Computed values

r2SCAN gives LaPt3Ga2 (P6/mmm) (+2% biaxial strain in the (0001) plane) an average volume per atom of 18.8 Å³ per atom. MACE-MPA-0 (machine-learned potential) predicts that orthorhombic lanthanum orthotantalate (-1.2% (001) biaxial strain) has an average volume per atom of 13.9 Å³ per atom. Measurements on unstrained LaTaO4 (Cmc21) find a volume of 13.63 Å³/atom (diffraction). PBEsol predicts that InGaS2 (P4/mmm) has an average volume per atom of 19.8 Å³ per atom. RPBE predicts that barium metasilicate (Amm2, orthorhombic) has an average volume per atom of 14.1 Å³ per atom. r2SCAN+D3(BJ) predicts that AsNbS4 (I-4, tetragonal) has an average volume per atom of 25.8 Å³ per atom. PBE predicts that InTiO3 (Pm-3m, cubic) has an average volume per atom of 12.0 Å³ per atom. PBEsol gives K3NaCrCl6 (R-3m, rhombohedral) (under 4 GPa) an average volume per atom of 23.8 Å³ per atom. PBE+D3(BJ) gives TaReS2Se2 (P-6m2, hexagonal) an average volume per atom of 19.3 Å³ per atom. LDA predicts that Co2Au3In3 (P3m1, trigonal) (ε_[0001] = -1.5%, uniaxial) has an average volume per atom of 18.9 Å³ per atom. PBEsol gives RuCoAl (Cmcm) (+2% biaxial strain in the (001) plane) an average volume per atom of 12.8 Å³ per atom. PBEsol gives Hf6FeGa2 (P-62m) an average volume per atom of 18.5 Å³ per atom. PET-OMat-S (machine-learned potential) gives ScB4As5 (R3m, rhombohedral) an average volume per atom of 15.9 Å³ per atom.